Compound, Space group, Method, Enthalpy of formation [eV/atom], experiment
MgAlO(BO3), Pnma, r²SCAN, -3.00, -
GaIn₂As₃, I4̄m2, r²SCAN, -0.39, -
β-MgMoO4, C2/m, r²SCAN+rVV10, -2.51, formation enthalpy = -329.9 kcal/mol (298 K)
CaCdC₂O₆, R3̄, r²SCAN, -1.97, -
tetragonal bismuthyl chloride, -, HSE06+D3, -1.35, "formation enthalpy = -366.9 kJ/mol, or -1.268 eV/atom (tetragonal, 298 K)"
Pd₄Cr, I4/m, r²SCAN, -0.12, -
cubic spinel cobalt ferrite, -, r²SCAN+U, -1.59, "formation enthalpy = -1089 kJ/mol, or -1.612 eV/atom (298 K, Kubaschewski's thermochemical tables)"
CaAu6Si2, P4/mmm, r²SCAN, -0.32, -
CdNaSbS₃, C2/c, r²SCAN, -0.80, -
thorium nitride bromide (ThNBr), P4/nmm, r²SCAN, -2.24, -
wurtzite CoO, P63mc, r²SCAN+U, -1.23, "CoO (cubic, Fm-3m): formation enthalpy = -237.9 kJ/mol, or -1.233 eV/atom (298.15 K)"
thorium digermanide (ThGe₂), Cmmm, r²SCAN, -0.67, -
NaSbTe₂, R3̄m, HSE06+D3, -0.51, -
HgNa₂GeTe₄, I4̄, HSEsol, -0.48, -
LiGe₂N₃, Cmc2₁, r²SCAN, -0.45, -
Sr2ZnSi2O7, P-421m, r²SCAN, -3.02, -